Computed values

crystal & space group & system & functional & result & measured \\
\hline
hexagonal Ti$_{3}$Zn & P6$_{3}$/mmc & - & optB88-vdW & electronic density of states near the Fermi level (within about 0.2 eV) 1.482 states/eV per atom & - \\
Ta5VCN5 & P3m1 & - & SevenNet-0 (machine-learned potential) & elastic stiffness coefficient c$_{44}$ 72.76 GPa; Poisson's ratio (Voigt–Reuss–Hill average) 0.335; polycrystalline P-wave velocity 5.924 km/s; S-wave velocity of the polycrystalline material 2.953 km/s; θ$_{D}$ from the mean sound velocity 445.9 K & - \\
tetragonal Ba$_{3}$MgN$_{2}$O & P4/mmm & - & r2SCAN & average electron effective mass 0.23 m_0 & - \\
ScTe & P63/mmc & +0.8% biaxial strain in the (0001) plane & PBEsol & mean atomic volume 24.5 Å3/atom & unstrained ScTe (P63/mmc): volume = 24.71 Å³/atom (293 K, diffraction) \\
monoclinic AuAsO$_{2}$ & P2$_{1}$/m & (001) biaxial strain, ε = +1.6% & HSE06 & computed direct band gap 2.778 eV & - \\
triclinic ZnInGaSe$_{2}$STe & P1 & - & r2SCAN+D3(BJ) & computed band gap E$_{g}$ 1.63 eV & - \\
orthorhombic WRu$_{2}$Ag & Cmcm & - & HSEsol & electronic density of states near the Fermi level (within about 0.2 eV) 0.628 states/eV per atom & - \\
MgMoN2 & P63/mmc & -3% biaxial strain in the (10-10) plane & PBEsol & mean atomic volume 9.1 Å3/atom & unstrained MgMoN2 (P63/mmc): volume = 9.68 Å³/atom (298 K, diffraction) \\